formula, space group, expt., theory, volume [Å³ per atom]
Na₂CuTiO₄, P1̄, -, r²SCAN+U, 10.7
Rb₂W₃Mo₃Te₃Se₃, P6̄, -, r2SCAN, 27.1
SrNi₇Co₆O₁₈, P1̄, -, r²SCAN+U, 9.7
Sc₂Sn₃TeO₁₂, Cmm2, -, r2SCAN, 12.0
stannite Cu2CdSiTe4, I-42m, -, r2SCAN, 28.0
Y2Th2N3, R-3m, -, r2SCAN, 19.0
NaHg₆Zn, I4̄2m, -, r²SCAN+rVV10, 24.6
Li₆Al₂Si, P3̄m1, -, r2SCAN, 15.7
Ba₃TeO₆, P2₁/c, -, r2SCAN, 17.1
ScZr₆NbN₈, Fm3̄m, -, PBEsol, 11.5
BaSn₃S₄, Pm, -, r²SCAN+rVV10, 26.4
K₂Sn₂O₃, R32, K2Sn2O3 (R-3m): volume 21.28 Å³/atom (diffraction), r²SCAN+rVV10, 20.7